DFT results

Q: What does a calculation of effective masses (r2SCAN on HSE06's structure, without spin-orbit coupling) give for chalcopyrite ZnSiAs2 in I-42d?
A: The smallest principal effective mass of holes is 0.27 m_0, the largest principal effective mass of holes is 0.41 m_0, the separation ΔE between the top valence band and the next lower band at the hole band edge is 0.15 eV, the minimum interband spacing to the next-higher band over near-edge electron states is 0.16 eV and the smallest separation ΔE_min to the next band for near-edge hole states is 0.08 eV.

Q: What does r2SCAN give for B3 Na3 O9 Sm2 in C2?
A: The volumetric mass density is 4.61 g cm⁻³.

Task: estimate the r2SCAN+rVV10 result for TaTe4 (tantalum tetratelluride) in P4/mcc.
Answer: volume 29.4 Å3/atom
Measurements on TaTe4 (P4cc) find a volume of 28.89 Å³/atom (diffraction).

Q: What does r2SCAN give for B2O3 (boric oxide) in I-43d?
A: The ΔEf is -2.44 eV/atom.
When B2O3 (phase not stated) is measured, the formation enthalpy is -1272.8 kJ/mol (298 K, crystalline).

Q: What does r2SCAN+rVV10 give for Cl6 Cs2 Fe1 Li1 in Fm-3m?
A: The magnetic moment is 0.00 μB per atom.

Task: estimate the r2SCAN result for F5 Lu1 Mg1 in P212121.
Answer: high-frequency relative permittivity 2.35, lowest Γ-point optical vibrational wavenumber 53 cm^-1 and highest Γ-point phonon frequency including LO–TO splitting 598 cm^-1

Q: What does r2SCAN give for Cd2 O6 Sc1 Ta1 in P21/c?
A: The K0 is 187 GPa.

Q: What does r2SCAN+rVV10 give for Li1 Mg1 P3 Zn3 in Cm?
A: The largest squared coupling factor of the longitudinal thickness mode is 6.6 %, the largest d33 over all crystal orientations is 11.8 pC/N, the largest e33 over all crystal orientations is 1.16 C/m2, the largest g33 over all crystal orientations is 72.8 mV m/N, the hydrostatic piezoelectric coefficient dh is 1.1 pC/N and the maximum shear-mode piezoelectric charge coefficient is 20.0 pC/N.

Q: What does linear response in r2SCAN give for Bi1 Ca1 La1 in I4/mmm?
A: The electron-phonon mass enhancement parameter λ at the r2SCAN level is 0.26.

Q: What does r2SCAN give for F1 Li3 O3 Ti1 in Pmn21?
A: The volume is 10.9 Å3/atom.

Task: estimate the HSE06 result for Be1 P2 Se6 Zn1 in R3.
Answer: calculated smallest direct gap 2.60 eV

Task: estimate the r2SCAN result for BaCu2SnSe4 (BCTSe) in Ama2 (non-spin-polarized).
Answer: ΔEf -0.88 eV/atom

Task: estimate the PBE result for LiIr2Ga in Fm-3m.
Answer: degree of current spin polarization (negative when minority-spin dominated) 0.0 %

Task: estimate the r2SCAN result for Br1 Hg2 I3 in Cm.
Answer: high-frequency relative permittivity 4.81

Task: estimate the r2SCAN+rVV10 result for Lu1 Mg1 Sn1 in I4/mmm.
Answer: volumetric mass density 7.32 g cm⁻³, decomposition energy ΔEd (compound minus competing phases) -62 meV per atom, cohesive energy 3.87 eV/atom and electronic DOS g(EF) 0.29 per eV per atom

Task: estimate the r2SCAN result for rock-salt ZnO in Fm-3m.
Answer: calculated smallest direct gap 3.01 eV
Experiment gives ZnO (P63mc) a band gap of 3.2 eV (bulk).

Task: estimate the PBEsol, with HSE06's band energies result for K1 Li1 Te1 in P4/nmm (carriers: holes).
Answer: hole mobility along the highest-mobility axis (full matrix elements) 18 cm² V⁻¹ s⁻¹, basal-plane hole mobility (tetragonal, trigonal or hexagonal crystal) 18 cm² V⁻¹ s⁻¹, μh along c (tetragonal, trigonal or hexagonal) 0 cm² V⁻¹ s⁻¹, product of the hole mobility and the 3/2 power of the relative DOS effective mass 25 cm² V⁻¹ s⁻¹, hole transport lifetime τtr 6 fs and magnitude of the Seebeck coefficient at a hole concentration of 10¹⁸ cm⁻³ in that model 520 uV/K

Q: What does r2SCAN, of the electrons alone, at long wavelengths give for Cu2As3P in P-1?
A: The index of refraction is 4.220 and the double refraction is 0.332.

Q: What does r2SCAN+rVV10 give for As2 Ge3 Te6 in R-3m?
A: The calculated band gap is 0.22 eV.

Q: What does r2SCAN give for Cd1 Cu1 Ra2 in Cmcm?
A: The volumetric mass density is 6.53 g cm⁻³, the decomposition energy ΔEd (compound minus competing phases) is 58 meV per atom, the cohesive energy is 2.05 eV/atom and the electronic DOS g(EF) is 0.71 per eV per atom.

Task: estimate the r2SCAN+rVV10 result for Au2 Ba1 O16 S4 in C2/m.
Answer: ΔEf -1.40 eV/atom

Task: estimate the PBEsol, Reuss's bound at 300 K result for Ba1 Nb1 O6 Ta1 in P3c1.
Answer: bulk modulus in the Reuss approximation at 300 K calculated with the PBEsol functional 79.6 GPa

Task: estimate the r2SCAN+rVV10 result for LiCu2NbS4 in P-42m.
Answer: volumetric mass density 3.65 g cm⁻³, decomposition energy ΔEd (compound minus competing phases) 35 meV per atom and cohesive energy 4.50 eV/atom

Q: What does r2SCAN give for Cu1 Hg4 Mg6 in Ibam?
A: The ΔEf is -0.13 eV/atom.

Q: What does r2SCAN+rVV10 give for tetragonal TlInTe2 in I4/mcm?
A: The volumetric mass density is 7.27 g cm⁻³, the decomposition energy ΔEd (compound minus competing phases) is -83 meV per atom and the cohesive energy is 2.98 eV/atom.

Task: estimate the r2SCAN, from the Fermi surface result for As4 La3 Ni4 O2 in I4/mmm.
Answer: mean plasma energy ħω_p 3.43 eV

Q: What does r2SCAN give for KBiF6 in P42/mcm?
A: The high-frequency relative permittivity is 2.06, the lowest Γ-point optical vibrational wavenumber is -30 cm^-1 and the highest Γ-point phonon frequency including LO–TO splitting is 592 cm^-1.

Q: What does PBEsol, fully quasi-harmonic give for rock-salt thulium monoantimonide?
A: The full-QHA αV/3 at 300 K (PBEsol) is 10.7 ppm/°C.

Q: What does r2SCAN+rVV10 give for Pb1 S1 Se1 Sr1 in R3m?
A: The magnetic moment is 0.00 μB per atom.

Task: estimate the r2SCAN result for Bi1 Zr3 in Pm-3n.
Answer: ΔEf -0.27 eV/atom

Q: What does r2SCAN, of the electrons alone give for Ge1 Li2 Se3 in Cmc21?
A: The index of refraction is 2.270 and the double refraction is 0.158.

Task: estimate the r2SCAN result for ScZrCuZn in P4mm.
Answer: largest atomic magnetic moment 0.51 Bohr magnetons, magnetisation μ0M 0.18 T, magnitude of the spin polarisation P at the Fermi energy 7 % and ferromagnetic stabilization energy relative to the lowest competing magnetic order 8 meV per magnetic atom